Calculated properties

At the HSE06+D3 level, C₅H₆N₂O₅ (#2) (at 2 GPa) shows an a-axis length of 5.704 Å, a unit cell dimension b of 6.440 Å, a unit cell dimension c of 9.064 Å, a mass density of 1.936 g/cm³, a nearest-neighbor distance averaged over all atoms of 1.115 Å and a min. C–1NN distance of 1.077 Å. Experiment gives C5H6N2O5 (P-1) a = 5.899, b = 6.929, c = 9.592 Å (single crystal, 298 K, single-crystal X-ray diffraction, on the paper's own axes). According to DFT (r2SCAN), 4H-germanium carbide (#186) (-1.5% uniaxial strain along [0001]) has an a-axis length of 3.230 Å, a unit cell dimension c of 10.42 Å, a mass density of 5.975 g/cm³, a nearest-neighbor distance averaged over all atoms of 1.961 Å, a min. C–1NN distance of 1.956 Å and a maximum first-shell C–neighbour separation r_max of 1.973 Å. At the DFT-PBEsol level, intermetallic Ta₂MnRu (#123) shows an a-axis length of 3.061 Å, a unit cell dimension c of 6.257 Å, a mass density of 14.67 g/cm³ and a nearest-neighbor distance averaged over all atoms of 2.647 Å. According to DFT (r2SCAN), intermetallic NbAu₂ (#191) has an a-axis length of 4.661 Å, a unit cell dimension c of 2.748 Å, a mass density of 15.64 g/cm³, a nearest-neighbor distance averaged over all atoms of 2.710 Å, a min. Au–1NN distance of 2.691 Å and a maximum first-shell Au–neighbour separation r_max of 3.022 Å. In experiments on it, a = 4.63, c = 2.73 Å (diffraction). According to DFT (r2SCAN), PtIrGeSi (Pm) (-0.75% biaxial strain in the (010) plane) has an a-axis length of 5.493 Å, a unit cell dimension b of 3.631 Å, a unit cell dimension c of 6.088 Å, a mass density of 13.35 g/cm³, a nearest-neighbor distance averaged over all atoms of 2.434 Å and a min. Pt–1NN distance of 2.423 Å. According to DFT (r2SCAN), HfNbF₆ (hafnium niobium fluoride) (#139) has an a-axis length of 5.854 Å, a unit cell dimension c of 8.285 Å, a mass density of 4.509 g/cm³ and a nearest-neighbor distance averaged over all atoms of 2.026 Å. At the HSE06+D3 level, C2Cl4N3P (Cmcm) (at 0.5 GPa) shows an a-axis length of 7.105 Å, a unit cell dimension b of 12.78 Å, a unit cell dimension c of 8.604 Å, a mass density of 2.030 g/cm³, a nearest-neighbor distance averaged over all atoms of 1.552 Å and a min. P–1NN distance of 1.607 Å. According to DFT-PBEsol, Sr₃Zn₆Al₃SiGe₂ (#5) has an a-axis length of 5.932 Å, a unit cell dimension b of 11.04 Å, a unit cell dimension c of 9.357 Å, a mass density of 5.173 g/cm³, a nearest-neighbor distance averaged over all atoms of 2.662 Å and a ∠(a, c) of the conventional cell of 107.6 °. At the DFT (r2SCAN) level, ZnGaF5 (Immm) shows an a-axis length of 3.701 Å, a unit cell dimension b of 6.261 Å, a unit cell dimension c of 7.550 Å, a mass density of 4.367 g/cm³ and a nearest-neighbor distance averaged over all atoms of 1.878 Å. At the DFT (r2SCAN) level, ScInTe₂ (scandium indium telluride) (#166) shows an a-axis length of 4.232 Å, a unit cell dimension c of 23.86 Å, a mass density of 5.586 g/cm³ and a nearest-neighbor distance averaged over all atoms of 3.059 Å. At the DFT (r2SCAN) level, Ba₂MoAgO₆ (barium molybdenum silver oxide) (#12) shows an a-axis length of 10.08 Å, a unit cell dimension b of 5.934 Å, a unit cell dimension c of 5.988 Å, a mass density of 6.610 g/cm³, a nearest-neighbor distance averaged over all atoms of 2.112 Å and a ∠(a, c) of the conventional cell of 126.3 °. According to hybrid DFT (HSE06), In3GaAl6As6Sb4 (C2) (+2% uniaxial strain along [100]) has an a-axis length of 6.119 Å, a unit cell dimension b of 29.80 Å, a unit cell dimension c of 5.962 Å, a mass density of 4.621 g/cm³, a nearest-neighbor distance averaged over all atoms of 2.567 Å and a min. Al–1NN distance of 2.504 Å. At the DFT (r2SCAN) level, M-carbon (C) (C2/m) shows an a-axis length of 9.170 Å, a unit cell dimension b of 2.518 Å, a unit cell dimension c of 4.138 Å, a mass density of 3.366 g/cm³, a nearest-neighbor distance averaged over all atoms of 1.522 Å and a ∠(a, c) of the conventional cell of 97.02 °. In the lab, C (phase not stated) shows a density of 3.51 g/cm³. At the DFT (r2SCAN) level, Zr₆CuTe₂ (zirconium copper telluride) (#189) shows an a-axis length of 7.657 Å, a unit cell dimension c of 3.815 Å, a mass density of 7.424 g/cm³ and a nearest-neighbor distance averaged over all atoms of 2.839 Å. At the DFT (r2SCAN) level, Ti₈SnGeN₄O₂ (#44) (-1.2% biaxial strain in the (001) plane) shows an a-axis length of 3.003 Å, a unit cell dimension b of 23.03 Å, a unit cell dimension c of 5.307 Å, a mass density of 5.993 g/cm³, a nearest-neighbor distance averaged over all atoms of 2.170 Å and a min. O–1NN distance of 2.218 Å. According to DFT (r2SCAN), Sc₄CSeS₂ (#69) has an a-axis length of 7.314 Å, a unit cell dimension b of 7.318 Å, a unit cell dimension c of 10.32 Å, a mass density of 4.026 g/cm³ and a nearest-neighbor distance averaged over all atoms of 2.441 Å.